LDA predicts that In$_3$Au in Pmm2 has a volume of 21.7 Å³ per atom.

LDA predicts that monoclinic Pb3SSeTe in No. 12 has a volume of 27.8 Å³ per atom.

OFR2 gives TiRuNiAl in P4mm a volume of 13.2 Å³ per atom.

PET-MAD-S 1.6 (machine-learned potential) gives In$_3$NSb$_2$ in I$\bar{4}$m2 a volume of 27.1 Å³ per atom.

SCAN predicts that zinc-blende InSb in F-43m has a volume of 34.7 Å³ per atom. Measurements on it find a volume of 33.98 Å³/atom (diffraction).

HSE12 predicts that WLuSr$_2$O$_6$ in C2/m has a volume of 13.5 Å³ per atom.

MACE-MPA-0+D3(BJ) (machine-learned potential) predicts that ordered In$_{0.25}$Ga$_{0.75}$Sb$_{0.75}$As$_{0.25}$ in Pm has a volume of 28.6 Å³ per atom.

GGA-PBEsol predicts that Zn2SSe in I-42d (-1% biaxial strain in the (110) plane) has a volume of 20.5 Å³ per atom.

PET-OMat-S (machine-learned potential) gives MgHfO3 in R3c a volume of 11.6 Å³ per atom.

GGA-PBEsol gives RuIrGe2 in Pmc21 a volume of 14.7 Å³ per atom.

HSE predicts that rhombohedral barium bismuth oxide (uniaxial strain ∥ [0001]: +0.8%) has a volume of 16.5 Å³ per atom. When unstrained BaBiO3 (R-3) is measured, the volume is 16.58 Å³/atom (diffraction).

optPBE-vdW predicts that VTe$_4$ in P4/mcc has a volume of 29.3 Å³ per atom.

GGA-PBEsol predicts that Ti5TaIr2 in P-4m2 has a volume of 15.4 Å³ per atom.

PET-MAD-S 1.6 (machine-learned potential) predicts that Nb$_5$TaC$_3$ in R3 has a volume of 14.1 Å³ per atom.

PET-OMAD-S (machine-learned potential) predicts that Sn$_2$Al$_3$AgCa$_3$ in P$\bar{6}$2m has a volume of 22.8 Å³ per atom.

r²SCAN gives Lu$_2$BaAs$_2$ in I4/mmm a volume of 29.2 Å³ per atom.

GGA-PBEsol predicts that Ag$_3$K$_3$Sb$_2$ in R$\bar{3}$m has a volume of 29.9 Å³ per atom.

LDA predicts that AuAgS$_2$ in C2/m (uniaxial strain ∥ [100]: -1%) has a volume of 18.4 Å³ per atom.

GGA-PBEsol predicts that β-cristobalite SiO2 in I-42d (+3% biaxial strain in the (100) plane) has a volume of 16.3 Å³ per atom. In experiments on unstrained SiO2 (P3221), the volume is 12.56 Å³/atom (diffraction).

AM05 predicts that Al$_3$CuSc$_3$Ge$_2$ in P$\bar{6}$2m has a volume of 16.9 Å³ per atom.

LDA predicts that beta-dimagnesium silicide ((001) in-plane biaxial strain of -1%) has a volume of 20.1 Å³ per atom. As measured, unstrained Mg2Si (Fm-3m) has a volume of 21.34 Å³/atom (diffraction).

PET-MAD-S 1.6 (machine-learned potential) gives Al$_3$RhPtRu in Amm2 a volume of 14.1 Å³ per atom.

vdW-DF3-opt2 gives ordered Sc$_{0.5}$Al$_{0.25}$Ga$_{0.25}$N in C2/m a volume of 10.1 Å³ per atom.

r²SCAN gives ZnCo$_4$ in I4/m a volume of 11.3 Å³ per atom.

BEEF-vdW gives Ga$_2$Al$_4$N$_3$P$_3$ in Cm a volume of 15.7 Å³ per atom.

r2SCAN+SOC predicts that BiAgRb$_2$ in Cmcm has a volume of 39.7 Å³ per atom.

MACE-MPA-0 (machine-learned potential) predicts that Sr2ScSbO6 in C2/m has a volume of 13.4 Å³ per atom.

rev-vdW-DF2 predicts that SnTa in I4/mmm has a volume of 23.3 Å³ per atom.

r2SCANh predicts that Au$_2$Cs$_3$Br in Immm (under 3 GPa pressure) has a volume of 39.3 Å³ per atom.

PET-OMAD-S (machine-learned potential) predicts that ordered Mg$_{0.5}$Cd$_{0.5}$S$_{0.5}$Te$_{0.5}$ in R3m ((0001) in-plane biaxial strain of -1%) has a volume of 28.0 Å³ per atom.

r²SCAN gives zirconium orthogermanate in Cmmm ((001) in-plane biaxial strain of +1.5%) a volume of 11.3 Å³ per atom. Experiment gives unstrained ZrGeO4 (I41/a) a volume of 10.41 Å³/atom (diffraction).

r2SCAN-L predicts that half-Heusler HfIrSb in F-43m has a volume of 21.0 Å³ per atom.